Computed values

Formula & Symmetry & System & measured & Method & Result \\
\hline
CaCo2As2 & I4/mmm & - & c = 10.273 Å (ThCr2Si2-type collapsed tetragonal, x-ray diffraction) & GGA-PBE & cell length a 4.017 Å; length of lattice vector c 10.26 Å; crystallographic density Dx 6.172 g/cm3; average nearest-neighbor distance 2.496 Å; shortest interatomic distance 2.330 Å \\
tetragonal LiFeO2 (lithium iron dioxide) & No. 141 & Co substitutional on Fe, site fraction 1/8 & - & GGA-PBEsol & cell length a 3.978 Å; length of lattice vector c 8.163 Å; mean dopant–neighbour distance over the 6 closest atoms 1.924 Å; relative variation of the volume per atom -0.122 % \\
trigonal Sn5SSe9 & No. 156 & Cl substitutional on Se (site 8 of 9), site fraction 1/27 & - & PBE+D3(BJ) & cell length a 3.826 Å; length of lattice vector c 30.00 Å; mean dopant–neighbour distance over the 3 closest atoms 2.814 Å; relative variation of the volume per atom 0.362 % \\
AgSe & F-43m & - & - & GGA-PBE & cell length a 5.964 Å \\